compound & symmetry & case & experimental value & functional & remark & E_form [eV atom⁻¹] \\
\hline
TiSi5N8 & Pm & - & - & PBEsol & - & -1.2 \\
Pd8Ge3Si & P-6m2 & - & - & PBEsol & - & -0.5 \\
TaBaSe2 & P-6m2 & - & - & LDA & doubtful: it includes the strain energy of another functional's geometry & -0.7 \\
SbY3O6 & R3 & - & - & PBEsol & - & -3.0 \\
Ag2ZnSiO4 & P-3m1 & - & - & LDA & doubtful: it includes the strain energy of another functional's geometry & -1.2 \\
VMoN2 & P3m1 & P3m1-ordered, unlike-pair fraction 19% & - & PBE & - & -0.8 \\
SrNb2O6 & P4/mmm & - & - & PBEsol & - & -3.0 \\
HfZr3N4 & P4/mmm & - & - & LDA & doubtful: it includes the strain energy of another functional's geometry & -2.2 \\
Cs2PtAuH6 & Fm-3m & - & - & SevenNet-l3i5 (machine-learned potential) & - & -0.3 \\
WNbMo2 & Fm-3m & - & - & MACE-MPA-0 (machine-learned potential) & - & -0.1 \\
SrSi2 & P4332 & - & SrSi2 (I41/amd): formation enthalpy -120.9 kJ/mol (298 K, Knudsen effusion mass spectrometry and weight loss) & PET-OMat-S (machine-learned potential) & - & -0.3 \\
V6PbGe & P-6m2 & - & - & PBEsol & - & 0.0 \\
Tl2Cu2Cl3Br3 & Cm & - & - & PBE & doubtful: it includes the strain energy of another functional's geometry & -0.6 \\
PbZnSSe & R3m & - & - & PET-MAD-S 1.6 (machine-learned potential) & doubtful: it includes the strain energy of another functional's geometry & -0.6 \\
Rb2V4O9 & P42/m & - & - & PBE+U & - & -2.5 \\
TaNbP2 & P3m1 & - & - & PBE & - & -0.2 \\
Pb2SbNbO6 & Pmm2 & - & - & MACE-MPA-0 (machine-learned potential) & doubtful: it includes the strain energy of another functional's geometry & -1.8 \\
RbAgCl2 & P-3m1 & - & - & PBE & doubtful: it includes the strain energy of another functional's geometry & -1.2 \\
HfSiGe2 & P3m1 & - & - & MACE-MPA-0 (machine-learned potential) & - & 0.2 \\
Hf3Ti5Si8 & Pm & - & - & WC & - & -0.8 \\
ZnSiO3 & Imm2 & - & ZnSiO3 (phase not stated): formation enthalpy -306.95 kcal/mol (298 K) & MACE-MPA-0 (machine-learned potential) & - & -2.2 \\
YVO3 & P63/mmc & - & - & PBE & doubtful: it includes the strain energy of another functional's geometry & -2.9 \\
LaLuAl2O6 & P4/mmm & - & - & MACE-MPA-0 (machine-learned potential) & - & -3.4 \\
Ge3Si & P-4m2 & - & - & PBEsol & - & 0.0 \\